r2SCAN+rVV10 gives La10Ga5Cl4 (I4/mcm) a bulk modulus B of 48 GPa. r2SCAN predicts that HfMo7 (Im-3m) has a bulk modulus B of 247 GPa. r2SCAN predicts that Ag6AuGa (P4/mmm) has a bulk modulus B of 107 GPa. r2SCAN gives Sm3NiSi2 (Pnma) a bulk modulus B of 75 GPa. r2SCAN gives Sc2Fe3Co (R-3m) a bulk modulus B of 127 GPa. r2SCAN predicts that Ni2ZnIn (Fm-3m) has a bulk modulus B of 151 GPa. r2SCAN predicts that Sr2ZnGa3Al4 (P-4m2) has a bulk modulus B of 60 GPa. r2SCAN+rVV10 predicts that K3Au3Bi2 (R-3m) has a bulk modulus B of 24 GPa. r2SCAN predicts that K4RuO4 (I4/m) has a bulk modulus B of 35 GPa. r2SCAN+U gives YMnCrO6 (P-31c) a bulk modulus B of 173 GPa. In the lab, BaWO4 (scheelite, I41/a) shows a bulk modulus of 52 GPa (300 K, powder x-ray diffraction under pressure). r2SCAN predicts that BaWO4 (I41/amd) has a bulk modulus B of 57 GPa. r2SCAN predicts that Cu8Zn2Ga (C2/m) has a bulk modulus B of 147 GPa.